First-principles data

We ran r²SCAN+rVV10 on the (110) GaNaTe2 surface (I4/mcm, No. 140) and found that its surface energy γ is 0.3 J m⁻².
When InGeTe3 (R-3, No. 148) is calculated with r²SCAN+rVV10, the volumetric mass density is 5.95 g/cm^3, the decomposition energy ΔEd (compound minus competing phases) is -26 meV atom⁻¹ and the cohesive energy (E_coh) is 3.11 eV per atom.
We ran r²SCAN+rVV10 on TiMg6O8 (Fm-3m, No. 225) and found that its shear modulus is 112 GPa and its Young's modulus E is 268 GPa.
We ran r²SCAN on the (100) L10 NiCo surface (P4/mmm, No. 123) and found that its surface energy γ is 2.7 J m⁻².
When BeB2C2 (Pmmn, No. 59) is calculated with rev-vdW-DF2, the volume is 8 Å3/atom.
We ran r²SCAN on CuPtLaGe2 (P4/nmm, No. 129) and found that its volumetric mass density is 9.52 g/cm^3, its decomposition energy ΔEd (compound minus competing phases) is -3 meV atom⁻¹, its cohesive energy (E_coh) is 5.08 eV per atom and its density of states at the Fermi energy is 0.37 per eV per atom.
When Ga5Mn2Ti (I4/mmm, No. 139) is calculated with r²SCAN, the shear modulus is 73 GPa and the Young's modulus E is 175 GPa.
When TiZr5N6 (P6_3/mcm, No. 193) is calculated with r²SCAN, the B0 is 262 GPa.
When Ga3Mn5Ge2 (Cmcm, No. 63) is calculated with PBEsol+DMFT at 600 K with a fixed double counting, paramagnetic, the DMFT gap in the paramagnetic phase is 0.0 eV, the maximum root-mean-square z component of the instantaneous local moment in DMFT is 3.32 μB and the maximum persistent local moment μ_loc (one Cartesian component, paramagnetic DMFT) is 3.04 μB.
When Hf2CSb (P6_3/mmc, No. 194) is calculated with optB86b-vdW, the total magnetic moment per atom is 0.0 μB/atom.
When YSb3S6 (P21/m) is calculated with r²SCAN+rVV10, the volume is 24 Å3/atom.
We ran HSE06 on BaAl2SiS6 (P1) and found that its enthalpy of formation is -1.4 eV per atom.
When SrAlSiN3 (P21) is calculated with AFQMC on cohesion (with the RPA's size correction), the AFQMC cohesive energy is 5.552 eV per atom and the fraction of the cohesive energy due to electron correlation is 38 %.
We ran r²SCAN on VNb2C2 (C2/m, No. 12) and found that its shear modulus is 139 GPa and its Young's modulus E is 347 GPa.
When lithium tetrahydrogallate (Cmcm, No. 63) is calculated with HSE06, the theoretical band gap is 5.7 eV.
We ran the RPA on the volume (on r²SCAN's orbitals) on YRh2 (Fd-3m) and found that its volume in the random-phase approximation is 17.65 Å3/atom. Experiment gives it a volume of 17.56 Å³/atom (diffraction).
When the (100) SnHg2Th surface (Fm-3m, No. 225) is calculated with r²SCAN, the workfunction is 3.7 eV.
We ran r²SCAN on MgBaH4 (Cmcm, No. 63) and found that its enthalpy of formation is -0.5 eV per atom.
When GaFeBi2O6 (R3, No. 146) is calculated with r²SCAN, the volume is 12 Å3/atom.
We ran evGW0 from r²SCAN on Li2SrSnSe4 (I-42m) and found that its smallest direct gap from eigenvalue self-consistent GW0 is 3.48 eV.
When rubidium permanganate (P2_1/c, No. 14) is calculated with r²SCAN+rVV10, the volume is 17 Å3/atom. As measured, RbMnO4 (Pnma) has a volume of 17.42 Å³/atom (diffraction).
When WZrSc2O8 (I-4, No. 82) is calculated with r²SCAN, the volume is 11 Å3/atom.
When MnCo2Ge (Fm-3m, No. 225) is calculated with r²SCAN, the volume is 11 Å3/atom.
When Suzuki-type Li6MgBr8 (Fm-3m) is calculated with r²SCAN, the total magnetic moment per atom is 0.0 μB/atom.